First-principles data

| formula | symmetry | case | functional | remark | result | experiment |
|---|---|---|---|---|---|---|
| orthorhombic NbNi5RuW | Pmm2, #25 | biaxially strained by -2% in the (001) plane | r2SCAN | - | unit-cell edge length a 3.562 Å; b-axis lattice constant 3.676 Å; cell parameter along the c axis 7.414 Å; calculated density 11.48 g/cc; mean nearest-neighbor separation 2.542 Å; min. Ni–1NN distance 2.508 Å | - |
| orthorhombic HfSi4Ti2W | Pmm2, #25 | - | HSE06 | - | bulk modulus B 163 GPa | - |
| hexagonal CFKO3Sr | P-6m2, #187 | biaxially strained by -3% in the (0001) plane | PBEsol | - | static k value 9 | - |
| trigonal AgAuIn2Ni | P3m1, #156 | - | r2SCAN | - | average volume per atom 19 Å^3/atom | - |
| CdAu5Zn2 | I4/mmm | - | WC | - | N(E) within ~0.2 eV of EF 0.296 states/eV per atom | - |
| tetragonal AuCaZn3 | I4mm, #107 | - | r2SCAN | - | formation enthalpy -0.4 eV per atom | - |
| orthorhombic MoReSe8W2 | Imm2, #44 | - | optB88-vdW | - | N(E) within ~0.4 eV of EF 0.233 states/eV per atom | - |
| hexagonal La2O3 | P-3m1 | +1% uniaxial strain along [11-20] | PBEsol | - | unit-cell edge length a 3.897 Å; cell parameter along the c axis 6.021 Å; calculated density 6.777 g/cc; mean nearest-neighbor separation 2.413 Å; min. La–1NN distance 2.351 Å; first-shell La bond distance (max.) 2.718 Å | La2O3 (P-3m1 lanthanum oxide): a = 3.937, c = 6.132 Å (powder XRD); unstrained La2O3 (P-3m1): density 6.51 g/cm³ (approximate) |
| trigonal Hg2Sb2Zn | P3m1, #156 | biaxially strained by -0.5% in the (0001) plane | PET-OMAD-S (machine-learned potential) | - | average volume per atom 25 Å^3/atom | - |
| monoclinic ordered In0.625Ga0.375As | Pm, #6 | - | revPBE0 | - | computed Eg 1.0 eV | - |
| monoclinic Rb2S4SrZn2 | C2/m, #12 | - | GW (G0W0@PBE) | - | computed Eg 3.6 eV | - |
| C6H5BrN2 | P-1 | at 4 GPa | HSE06+D3 | - | calculated density 2.194 g/cc; mean nearest-neighbor separation 1.180 Å; min. Br–1NN distance 2.111 Å; first-shell Br bond distance (max.) 2.111 Å; change in cell volume -20.01 % | - |
| SrCu7O12 | Im-3 | - | MACE-MPA-0 (machine-learned potential) | without LO-TO splitting | highest-frequency Γ mode without LO–TO splitting 502 1/cm | - |
| orthorhombic Co3FeNi4 | Immm, #71 | - | EAM (force field) | - | lowest Γ-point phonon frequency excluding acoustic modes (imaginary reported as negative) 150.3 1/cm | - |
| Ba3Bi2Se7 | I4/mmm | - | PBEsol | - | formation enthalpy -1.0 eV per atom | - |
| tetragonal Fe5Ni2PdPt2 | P4/mmm, #123 | - | MS-B86bl | doubtful: it includes the strain energy of another functional's geometry | formation enthalpy -0.2 eV per atom | - |
| trigonal Mo3S2Te4 | P3m1, #156 | at p = 3 GPa | rev-vdW-DF2 | - | average volume per atom 22 Å^3/atom | - |
| As2Se5 | C2/m | on the lattice of As2Te5 | rev-vdW-DF2 | - | computed Eg 0.0 eV | - |
| tetragonal Ga4InLiSe8 | P-42m, #111 | - | PBEsol | - | stiffness matrix element C33 37.87 GPa; stiffness matrix element C44 16.45 GPa; νH 0.282; polycrystalline P-wave velocity 3.378 km/s; shear sound speed (polycrystalline) 1.862 km/s; θD from elastic constants 212.1 K | - |
| Co2CrGaO6 | R3 | +0.8% biaxial strain in the (0001) plane | WC | - | net spin moment 0.3 μB/atom | - |
| rhombohedral NaO4U | R-3m, #166 | biaxially strained by +1.2% in the (0001) plane | rVV10+SOC | - | N(E) within ~0.2 eV of EF 0.306 states/eV per atom; E_strain 3.388 meV atom⁻¹; mean biaxial stress (tension positive) 3.258 GPa | - |
| alpha-Zn3P2 | P42/nmc | at 5 GPa | HSE06 | - | computed minimum direct band gap 1.195 eV | Zn3P2 (tetragonal, P42/nmc) at ambient pressure: band gap 1.5 eV (direct) |
| orthorhombic MoSe8TaW2 | Imm2, #44 | - | r2SCAN+D3(BJ) | - | N(E) within ~0.4 eV of EF 0.300 states/eV per atom | - |
| Hf3ZrS4Se4 | P-3m1 | - | HSE06+D3(BJ) | - | computed minimum direct band gap 1.811 eV | - |
| triclinic C16H48Ge4Tl2P2 | P-1, #2 | - | HSE06+D3 | - | computed minimum direct band gap 4.317 eV | - |
| orthorhombic GaLaZn | Imm2, #44 | - | r2SCAN+SOC | - | average volume per atom 22 Å^3/atom | - |
| orthorhombic Hf4Mo | Fmmm, #69 | - | PET-OMAD-S (machine-learned potential) | - | formation enthalpy 0.1 eV per atom | - |
| monoclinic Br2Cl2In2Pb | C2/m, #12 | - | r2SCAN+rVV10 | - | electron effective mass m* 0.68 m₀ | - |
| Cu2MnSiSSe3 | Cm | on the lattice of Cu2CdSiSSe3 | PBEsol | - | θD from elastic constants 281.5 K | - |
| hexagonal GeNi2Zr | P63/mmc, #194 | biaxially strained by +2.4% in the (0001) plane | SevenNet-0 (machine-learned potential) | - | E_strain 11.88 meV atom⁻¹; mean biaxial stress (tension positive) 5.343 GPa | - |
| orthorhombic SSe2TeZn4 | Pmm2, #25 | at p = 1 GPa | HSE06 | - | computed Eg 1.8 eV | - |
| hexagonal Fe2LaSn | P63/mmc, #194 | - | PBEsol | - | N(E) within ~0.2 eV of EF 0.977 states/eV per atom; spin polarization P close to the Fermi level -18.76 %; maximum site-projected spin moment 1.848 Bohr magnetons; spin-orbit-induced magnetic anisotropy energy (positive for an easy axis) 0.256 meV atom⁻¹; E_MCA/V (easy axis positive) 1.988 MJ/m³; local orbital moment on the most magnetic species 0.054 Bohr magnetons | - |